DFT results

vacancy-ordered double perovskite Cs2PtBr6 in Fm-3m was studied in AM05, where its calculated band gap equals 1.2 eV. In the lab, it shows an optical gap of 1.88 eV (powder).

tetragonal HfTaCu in P4/nmm was studied in HSE12, where its calculated band gap equals 0.0 eV.

monoclinic Mo<sub>2</sub>ReSSe<sub>5</sub> in Cm (-0.8% biaxial strain in the (001) plane) was studied in rVV10, where its calculated band gap equals 0.0 eV.

Within rSCAN, rhombohedral CsLuSTe in R3m (on the lattice of CsLaSTe) is found to have a calculated band gap of 2.1 eV.

monoclinic In<sub>2</sub>AlGaSe<sub>4</sub> in C2 was studied in LDA, where its calculated band gap equals 0.4 eV.

Y4LiZn in P4/mmm was studied in LDA, where its calculated band gap equals 0.0 eV.

chalcopyrite ZGP (-1% biaxial strain in the (001) plane) was studied in HSE, where its calculated band gap equals 1.9 eV. Experiment gives unstrained ZnGeP2 (chalcopyrite, I-42d) a band gap of 2.2 eV (0 K, direct).

cubic ScPdCdZn in F-43m was studied in GGA-PBEsol, where its calculated band gap equals 0.0 eV.

Within r2SCAN+D3(BJ), rhombohedral SiCl<sub>3</sub> in R-3 (at 2 GPa) is found to have a calculated band gap of 5.3 eV.

Within HSE, tetragonal W<sub>2</sub>Nb<sub>2</sub>Si<sub>7</sub>Ge in I4mm is found to have a calculated band gap of 0.0 eV.

orthorhombic selenium oxydifluoride in Pca2<sub>1</sub> (at 8 GPa) was studied in GW (G0W0@r2SCAN), where its calculated band gap equals 5.7 eV.

tetragonal RhPt<sub>2</sub>Pd in P4/mmm was studied in r2SCAN+rVV10, where its calculated band gap equals 0.0 eV.

Na5CuO2Te in P4/mmm was studied in GGA-PBEsol, where its calculated band gap equals 1.4 eV.

Within LDA (VWN), monoclinic Al<sub>2</sub>GaPO<sub>7</sub> in Cm is found to have a calculated band gap of 4.6 eV.

Ag₂BeSe₄Ti in I4̄ was studied in PBEsol+DMFT, where its calculated band gap equals 1.1 eV.

Within HISS, BaSrCa2P2O in I4mm (+1% uniaxial strain along [001], other dimensions held) is found to have a calculated band gap of 1.8 eV.

Within GGA-PBEsol, orthorhombic Ru<sub>2</sub>N in Pnnm is found to have a calculated band gap of 0.0 eV.

ZnO in F-43m (+2.25% shear strain between [001] and [110]) was studied in HSE, where its calculated band gap equals 2.2 eV. In the lab, unstrained ZnO (zinc blende, F-43m) shows a band gap of 3.27 eV.

Within vdW-DF3-opt1, B1 yttrium monophosphide is found to have a calculated band gap of 0.0 eV. When it is measured, the band gap is 1.0 eV.

monoclinic SiBr<sub>2</sub>Cl in C2/m (at 0.5 GPa) was studied in DD-r2SCANH, where its calculated band gap equals 7.1 eV.

Within HSE, hexagonal Au<sub>5</sub>Ag in P-6m2 is found to have a calculated band gap of 0.0 eV.

rhombohedral Mg<sub>2</sub>HfTiO<sub>6</sub> in R3 was studied in DD-r2SCANH, where its calculated band gap equals 6.7 eV.

Within HSE, orthorhombic YPd<sub>3</sub>Au<sub>2</sub> in Cmmm is found to have a calculated band gap of 0.0 eV.

MgZn2S3 in P3m1 (on the lattice of MgCd2S3) was studied in HSE, where its calculated band gap equals 2.8 eV.